DFT (PBEsol) predicts that Sn₂Rh (space group I4/mcm) ((001) biaxial strain, ε = +2%) (remark: without LO-TO splitting) has a highest optical phonon frequency at Γ of 235 1/cm. r2SCAN+D3(BJ) predicts that Ta2AgCl12 (space group P-1) (remark: without LO-TO splitting) has a highest optical phonon frequency at Γ of 409 1/cm. r2SCAN meta-GGA predicts that Zn₃Ba₃SbAs₂H₃ (space group R3) (remark: without LO-TO splitting) has a highest optical phonon frequency at Γ of 1207 1/cm. DFT (PBEsol) predicts that W5RuN6 (space group P-6m2) (remark: without LO-TO splitting) has a highest optical phonon frequency at Γ of 647 1/cm. DFT (PBEsol) gives MgCd2S3 (space group Immm) (remark: without LO-TO splitting) a highest optical phonon frequency at Γ of 257 1/cm. PET-MAD-S 1.6+D3(BJ) (machine-learned potential) predicts that Hg₅CdS₄Te₂ (space group P3m1) (remark: without LO-TO splitting) has a highest optical phonon frequency at Γ of 281 1/cm. optB88-vdW predicts that CuPdSc₂ (space group P4/mmm) (remark: without LO-TO splitting) has a highest optical phonon frequency at Γ of 251 1/cm. DFT (PBEsol) predicts that FeSi-type ruthenium monosilicide ((111) biaxial strain, ε = -2%) (remark: without LO-TO splitting) has a highest optical phonon frequency at Γ of 468 1/cm. DFT-LDA gives 1T-vanadium disulfide (uniaxial strain ε = +2.4% along [112̄0]) (remark: doubtful; without LO-TO splitting) a highest optical phonon frequency at Γ of 436 1/cm. In the lab, unstrained VS2 (P-3m1) shows a highest zone-centre phonon of 390 cm⁻¹ (powder, 5 K, far-infrared absorption in a CsI pellet). r2SCAN+D3(BJ) predicts that WTaSe₃S (space group Pm) ((001) biaxial strain, ε = -1.5%) (remark: without LO-TO splitting) has a highest optical phonon frequency at Γ of 374 1/cm. DFT (PBEsol) predicts that CdMgO₂ (space group R3̄m) (remark: without LO-TO splitting) has a highest optical phonon frequency at Γ of 494 1/cm. HSE06 hybrid DFT predicts that wurtzite magnesium telluride ((0001) biaxial strain, ε = -1.5%) (remark: without LO-TO splitting) has a highest optical phonon frequency at Γ of 272 1/cm. HSE06 hybrid DFT gives BiZn₄CsAs₂ (space group P4/mmm) (under 1 GPa) (remark: without LO-TO splitting) a highest optical phonon frequency at Γ of 221 1/cm. rev-vdW-DF2 predicts that 1T-palladium diselenide (space group P3̄m1) (uniaxial strain ε = -2% along [0001]) (remark: without LO-TO splitting) has a highest optical phonon frequency at Γ of 219 1/cm. Experimentally, unstrained PdSe2 (orthorhombic puckered pentagonal layered, Pbca) has a highest zone-centre phonon of 271.5 cm⁻¹ (300 K, Raman). DFT (PBEsol) gives MgSrSb (space group I4/mmm) (under 2 GPa) (remark: without LO-TO splitting) a highest optical phonon frequency at Γ of 240 1/cm. DFT (PBEsol) gives InTaO₄ (indium tantalate) (space group Cmmm) (remark: without LO-TO splitting) a highest optical phonon frequency at Γ of 795 1/cm. Experiment gives InTaO4 (P2/c) a highest zone-centre phonon of 829 cm⁻¹ (powder, Raman scattering). DFT-LDA predicts that SnCuZr (space group P6₃mc) (remark: without LO-TO splitting) has a highest optical phonon frequency at Γ of 220 1/cm. r2SCAN meta-GGA gives PbTe (lead telluride) (space group P6₃/mmc) ((112̄0) biaxial strain, ε = +1.2%) (remark: without LO-TO splitting) a highest optical phonon frequency at Γ of 106 1/cm. When unstrained PbTe (rock salt, Fm-3m) is measured, the highest zone-centre phonon is 18 cm⁻¹ (5 K, optical spectroscopy). r2SCAN meta-GGA predicts that CsPbI3 (space group I4/mcm) (remark: without LO-TO splitting) has a highest optical phonon frequency at Γ of 115 1/cm. CHGNet 0.3.0 (machine-learned potential) gives Cu2In (space group Cmcm) (+1% biaxial strain in the (001) plane) (remark: without LO-TO splitting) a highest optical phonon frequency at Γ of 204 1/cm. HISS gives GeSi₂C₂Sn (space group I4̄m2) (remark: without LO-TO splitting) a highest optical phonon frequency at Γ of 722 1/cm. r2SCAN meta-GGA gives FeB2 (space group Pmmn) (on the lattice of RuB2) (remark: without LO-TO splitting) a highest optical phonon frequency at Γ of 714 1/cm. r2SCAN meta-GGA predicts that rock-salt BaO (space group Fm-3m) (at 2 GPa) (remark: without LO-TO splitting) has a highest optical phonon frequency at Γ of 118 1/cm. When BaO (Fm-3m) at ambient pressure is measured, the highest zone-centre phonon is 146 cm⁻¹ (infrared TO mode). DFT (PBEsol) gives BiInNb₆ (space group Pm3̄) (remark: without LO-TO splitting) a highest optical phonon frequency at Γ of 200 1/cm.